| compound | space group | system | functional | remark | result | observed |
|---|---|---|---|---|---|---|
| gamma′-trinickel aluminide | - | - | HSE06 hybrid DFT | doubtful: it includes the strain energy of another functional's geometry | ΔH_f -0.5 eV/atom | formation enthalpy = -36.6 kcal/mol (L1_2) |
| Ti2HgCl4 | #2 | S_Cl center (site 2 of 2), 1 in every 16 substituted | rVV10 | - | substitution energy 0.7 eV | - |
| Au6Zn8Ga(10-11) slab | #148 | 11.9 Å thick | DFT (PBEsol) | doubtful: the cells may differ in a second way, such as a distortion that only some of them made, so their differences needn't come from the stated change | γ_surf 1.0 J/m2 | - |
| MoReS3Se | Cm | sheet, 1 layer | HSE06+D3(BJ) | doubtful: it includes the strain energy of another functional's geometry | ΔH_f -0.5 eV/atom | - |
| InAl5As6(100) slab | #5 | 12.2 Å thick | r2SCAN meta-GGA | - | γ_surf 0.8 J/m2 | - |
| CsRb3Ir2Cl2Br10 | #25 | - | PET-OMat-S (machine-learned potential) | - | transverse sound velocity v_t of the polycrystalline aggregate 1.005 km/s; elastic Debye temperature θ_D 103.2 K | - |
| K2VBr6(001) slab | #12 | 5.9 Å thick | r2SCAN meta-GGA | - | valence band maximum below the vacuum level 6.3 eV | - |
| AgIn5Sb(100) slab | #107 | 4.9 Å thick | HSE06 hybrid DFT | doubtful: it includes the strain energy of another functional's geometry | γ_surf 0.4 J/m2 | - |
| ordered In0.75Ga0.25Se | #160 | neutral V_Ga center, 32-atom supercell, referenced to the pure elements | PBEsol+D3 | doubtful: it includes the strain energy of another functional's geometry | formation energy E_f 2.5 eV | - |
| UCoAs2 | #129 | - | DFT (PBEsol) | - | cell volume per atom 17 A^3/atom | volume = 17.95 Å³/atom (diffraction) |
| Au2Ag8In | #12 | - | r2SCAN meta-GGA | - | shortest interatomic contact 2.887 angstrom | - |
| C54 titanium disilicide | - | - | PET-MAD-S 1.6 (machine-learned potential) | - | ΔH_f -0.5 eV/atom | formation enthalpy = -170.9 kJ/mol, or -0.5904 eV/atom (powder, high-temperature calorimetry) |
| PtAuAg2(010) slab | #12 | 8.5 Å thick | HSE06 hybrid DFT | - | work function Φ 4.6 eV | - |
| Mg2Ga2Al3(110) slab | #12 | 11.2 Å thick | HSE06 hybrid DFT | doubtful: it includes the strain energy of another functional's geometry | γ_surf 0.9 J/m2 | - |
| wurtzite MgTe | P63mc | - | r2SCAN meta-GGA | - | a-axis lattice constant 4.576 angstrom; lattice constant c 7.456 angstrom | a = 4.53, c = 7.406 Å (wurtzite, 300 K) |
| kyanite (Al2SiO5) | - | Ir_Al center (site 1 of 4), 1 in every 8 substituted | DFT (PBEsol) | - | substitution energy 7.5 eV | - |